First-principles data

## Rb3As (space group No. 194), silicon-for-arsenic substitution, 1 in 6
SCAN results
remark: doubtful: it includes the strain energy of another functional's geometry
substitution energy: 2.83 eV

## Ga3Te2Se (space group No. 12), 2D form, 1 layer
LDA results
theoretical band gap: 1.47 eV
measured: Ga3Te2Se (alloy, C2/m): band gap = 1.78 eV (nanostructure, room-temperature photoluminescence)

## Sb2Te3 (space group No. 166), 2D form, 1 layer
revPBE+D3(BJ) results
electron affinity: 3.28 eV

## Co3Cu2 (space group Immm)
MACE-MPA-0 (machine-learned potential) results
remark: without LO-TO splitting
top optical phonon: 234 cm⁻¹

## H4PF (space group No. 186), oxygen-for-fluorine substitution, 1 in 6
PBEsol results
net spin moment of the cell: 1 μB
largest spin moment on one atom: 0.095 μB

## Ag3In2BiO6 (space group No. 12)
HSE06@PBE results
theoretical widest gap near the Fermi level: 2.948 eV
theoretical gap between filled and empty levels: 2.948 eV

## ordered Sc0.5Ga0.5N(11-20) (space group No. 156), 10.1 Å film
PBEsol results
surface energy: 1.43 J/m²

## ordered Sc0.25Al0.75N(010) (space group No. 8), 8.1 Å film
PBE results
surface energy: 1.69 J/m²

## MgNi2O4 (space group No. 88)
PBEsol results
density of states within about 0.4 eV of the Fermi level: 0.356 states/eV per atom
spin polarisation near the Fermi level: 75.43 %
largest spin moment on one atom: 0.722 μB

## FeCu (space group No. 123)
RPBE results
remark: doubtful: it includes the strain energy of another functional's geometry
energy of formation: 0.20 eV per atom
measured: FeCu (alloy, Fm-3m): formation enthalpy = 25.99 kJ/mol (DSC heat of decomposition into Fe and Cu)

## IrSi2 (space group Fm-3m), neutral Ir interstitial, 48-atom cell
r2SCAN results
density of states within about 0.4 eV of the Fermi level: 0.291 states/eV per atom

## Li4NCl(11-20) (space group No. 166), 5.4 Å film
LDA results
ionization potential: 3.23 eV

## Sc3InAlN5 (space group Cm)
PET-MAD-S 1.6+D3(BJ) (machine-learned potential) results
energy of formation: -1.62 eV per atom

## BiSbSeTe2, sheet
PBE results
lattice constant a: 4.282 Å
lattice constant b: 7.431 Å
height between the outermost atoms: 7.208 Å

## MgZn5O6 (space group No. 8), nitrogen-for-oxygen substitution (site 5 of 6), 16.7% N
PBE results
lattice constant a: 17.13 Å
lattice constant b: 3.243 Å
lattice constant c: 5.323 Å
mean distance from the doped site to its 4 nearest neighbours: 1.975 Å
change in volume per atom: -0.390 %

## ScInAlN3 (space group P3m1), (11-20) surface, 4.7 Å film
PBE results
mean distance to the nearest neighbour: 2.082 Å
distance between the film's outermost nuclei: 3.587 Å
shortest distance between two atoms: 1.933 Å

## In2Ga2Se3Te (space group No. 156)
HSE06 results
theoretical widest gap near the Fermi level: 1.004 eV
theoretical gap between filled and empty levels: 1.004 eV

## LiSbSe2 (space group No. 11), germanium-for-antimony substitution, 25% Ge
r2SCAN results
remark: doubtful: the moment doesn't fit the electron count, so bands are partly filled on this k-mesh
theoretical gap between filled and empty levels: 0.000 eV

## TaNbW2S8 (space group No. 1), scandium-for-tungsten substitution (site 2 of 2), 1 in 4
PBE+D3(BJ) results
lattice constant a: 3.278 Å
lattice constant b: 5.677 Å
lattice constant c: 12.42 Å
mean distance from the doped site to its 6 nearest neighbours: 2.517 Å
change in volume per atom: 2.723 %

## wurtzite CdO (space group P63mc), (10-10) surface, 9.4 Å film
PBEsol results
ionization potential: 5.71 eV

## LaMn2Si2(101) (space group No. 139), 11.1 Å film
PBE results
density of states within about 0.2 eV of the Fermi level: 0.751 states/eV per atom
spin polarisation near the Fermi level: -10.78 %
largest spin moment on one atom: 2.850 μB

## NbSSe (space group No. 160), 2D form, 1 layer
PBE+D3(BJ) results
cleavage energy: 0.59 J/m²

## Ti2AgZn (space group No. 123)
LDA results
density of states within about 0.2 eV of the Fermi level: 1.303 states/eV per atom
mean Fermi velocity: 3.001 10⁵ m/s
largest spin moment on one atom: 0.000 μB

## CdZnAl2Ga2O8 (space group No. 12)
PBE results
volume: 10.9 Å³ per atom